Calculated properties

Within PBE0, 3R-gallium monoselenide (+1.6% [11-20] uniaxial strain) is found to have a theoretical Eg of 2.36 eV. As measured, unstrained GaSe (R3m) has a band gap of 2.0 eV.
Pt2B in Pnnm was studied in PBEsol, where its bulk modulus B0 equals 254 GPa.